HfZrSi2 (space group P4/mmm), +3% uniaxial strain along [100] | SCAN | V/N: 19.2 Å³/atom
chalcopyrite silver aluminum selenide | MACE-MPA-0 (machine-learned potential) | V/N: 25.4 Å³/atom; vs measured: volume 23.83 Å³/atom (diffraction)
NbMoW2Ru4Co8 (space group I4mm, No. 107) | r2SCAN meta-GGA | V/N: 12.4 Å³/atom
InGa3P3Sb (space group P3m1) | DFT-LDA | V/N: 23.0 Å³/atom